Simulation summary

r2SCAN+D3 gives elpasolite Cs2AgBiBr6 (remark: without LO-TO splitting) a highest zone-center phonon of 180 cm-1. When it is measured, the highest zone-centre phonon is 177.3 cm⁻¹ (single crystal, multi-wavelength Raman spectroscopy). r²SCAN gives bismuthinite (Bi2S3) (Pnma) (remark: without LO-TO splitting) a highest zone-center phonon of 305 cm-1.